DFT results

Li2CaO2 (P-3m1) | G0W0 with the Bethe-Salpeter equation (from r²SCAN) | calculated G0W0+BSE optical gap 6.91 eV | lowest zero-momentum exciton energy EX (G0W0/BSE) 6.91 eV | calculated exciton binding energy included in the optical gap 0.81 eV
LaTaO2F4 (I4/m, #87) | G0W0 with the Bethe-Salpeter equation (from r²SCAN) (remark: estimated for the indirect exciton, with the direct one at 4.60 eV) | calculated G0W0+BSE optical gap 4.29 eV
SnGeO3 (R-3, #148) | G0W0 with the Bethe-Salpeter equation (from r²SCAN) (remark: estimated for the indirect exciton, with the direct one at 4.40 eV) | calculated G0W0+BSE optical gap 3.50 eV
matlockite-type bismuth oxybromide | G0W0 with the Wannier-Mott model (from r²SCAN) (remark: estimated for the indirect exciton, with the direct one at 3.83 eV, and with the binding by the Wannier-Mott model) | calculated G0W0+BSE optical gap 3.43 eV; vs expt.: band gap 2.83 eV (powder, diffuse reflectance)